DFT results

revTPSS gives HoAu2 (I4/mmm) a length of lattice vector a of 3.658 Å and a unit-cell edge length c of 8.939 Å. Measurements on it find a = 3.676, c = 8.934 Å (CaC2 type). HSE06+D3 gives M'-yttrium orthotantalate a length of lattice vector a of 5.081 Å, a b lattice parameter of 5.392 Å, a unit-cell edge length c of 5.262 Å and a lattice parameter β of 96.54 deg. In experiments on it, a = 5.109, c = 5.296 Å (powder, synchrotron X-ray diffraction, on the paper's own axes). optB88-vdW predicts that In3La (Pm-3m, no. 221) has a length of lattice vector a of 4.787 Å. Experiment gives it a = 4.739 Å. r2SCAN predicts that Re2P (Pnma, no. 62) has a length of lattice vector a of 5.528 Å, a b lattice parameter of 2.946 Å and a unit-cell edge length c of 10.054 Å. Measurements on it find a = 5.54, b = 2.939, c = 10.04 Å (diffraction, on the paper's own axes). optB88-vdW gives chromous fluoride (P21/c, no. 14) a length of lattice vector a of 3.631 Å, a b lattice parameter of 4.645 Å, a unit-cell edge length c of 5.506 Å and a lattice parameter β of 121.29 deg. In experiments on it, a = 3.505 Å (diffraction cell quoted from ICSD 31827, on the paper's own axes). BEEF-vdW gives titanium aluminium carbide 312 MAX phase a length of lattice vector a of 3.077 Å and a unit-cell edge length c of 18.646 Å. Measurements on it find a = 3.075 Å (312 MAX phase). optB86b-vdW predicts that β-cadmium tellurite has a length of lattice vector a of 7.420 Å, a b lattice parameter of 14.520 Å and a unit-cell edge length c of 11.091 Å. As measured, it has a = 7.458, b = 14.522, c = 11.046 Å (293 K, diffraction, on the paper's own axes). r²SCAN-L gives perovskite potassium trifluorocobaltate(II) (Pm-3m, no. 221) a length of lattice vector a of 4.064 Å. Measurements on it find a = 4.069 Å (perovskite). r²SCANh gives pyrite-type MnTe2 (Pa-3) a length of lattice vector a of 6.987 Å. Measurements on MnTe2 (Pa-3) find a = 6.951 Å (pyrite). r²SCANh gives ZnMoO4 (P-1) a length of lattice vector a of 6.942 Å, a b lattice parameter of 8.330 Å, a unit-cell edge length c of 9.680 Å, an α of 96.61 deg, a lattice parameter β of 107.00 deg and a γ of 101.73 deg. rev-vdW-DF2 gives titanite-type CaSi2O5 a length of lattice vector a of 6.370 Å, a b lattice parameter of 8.438 Å, a unit-cell edge length c of 6.584 Å and a lattice parameter β of 113.22 deg. Experiment gives CaSi2O5 (C2/c) a = 6.342 Å (single crystal, single-crystal X-ray diffraction at room pressure, on the paper's own axes). B3LYP predicts that ThSi2-type barium digermanide (I41/amd, no. 141) has a length of lattice vector a of 4.921 Å and a unit-cell edge length c of 14.916 Å. In experiments on BaGe2 (I41/amd), a = 4.755, c = 14.731 Å (diffraction). optB86b-vdW gives B2 caesium bromide a length of lattice vector a of 4.263 Å. As measured, it has a = 4.296 Å (CsCl type). r²SCAN+rVV10 gives ordered Ba0.6Sr0.4TiO3 (C2/m, no. 12) a length of lattice vector a of 16.744 Å, a b lattice parameter of 5.586 Å, a unit-cell edge length c of 6.842 Å and a lattice parameter β of 105.80 deg. PBE gives CdYb2S4 (Fd-3m, no. 227) a length of lattice vector a of 11.201 Å. When it is measured, a = 11.068 Å (spinel). RPBE gives c-boron nitride a length of lattice vector a of 3.644 Å. In the lab, it shows a = 3.615 Å (zincblende, 298 K).